Within vdW-DF-cx, Sc5AlN6 (No. 157) (at the lattice parameters of Ga5AlN6) is found to have a hole mass (harmonic mean over directions) of 1.874 m_e. Within PBEsol, a free-standing 2D crystal of MoS2 (uniaxial strain ε_yy = -1.6%, y in-plane and ⊥ shortest lattice vector) (remark: without LO-TO splitting) is found to have a highest zone-center phonon frequency of 474 cm⁻¹. MgCdGaAl3O8 (No. 160) was studied in PBEsol, where its mean electron effective mass equals 0.31 electron masses. Within PET-OMat-S (machine-learned potential), CoNiAl2 (No. 47) is found to have a volume of 11.8 Å³ per atom. Within r2SCAN, PbZrO3 (No. 38) (+1% uniaxial deformation along [010]) is found to have a lattice constant a of 4.126 Å, a lattice constant b of 5.955 Å, a lattice constant c of 6.001 Å, a density of 7.803 g/cm³, a mean distance to the nearest neighbour of 2.102 Å and a shortest distance from Pb to its first shell of neighbours of 2.349 Å. When PbZrO3 (Amm2) is measured, a = 4.134, b = 5.89, c = 5.897 Å (diffraction, on the paper's own axes). When unstrained PbZrO3 (Pbam) is measured, the density is 8.3 g/cm³. Within PBE, Sr2ZrTiO6 (Pmm2) is found to have a formation energy of -3.20 eV per atom. rhombohedral KNbO3 (initial structure: R3m) was studied in r2SCAN, where its calculated band gap equals 2.85 eV. Within rSCAN, Ta5NbRu6 (No. 12) (P = 6 GPa) is found to have a calculated band gap of 0.00 eV. Within PBEsol, Pb2Ge5Si5 (No. 6) is found to have a formation energy of 0.21 eV per atom. Within PET-OMAD-S (machine-learned potential), InGaAlSb3 (No. 1) (P1 atomic arrangement with 62% mixed pairs) is found to have a bulk modulus of 46 GPa. CdBeSSe (No. 156) was studied in PBE, where its calculated smallest direct gap equals 1.007 eV. TiTaAl2 (No. 47) was studied in PBE, where its formation energy equals -0.33 eV per atom.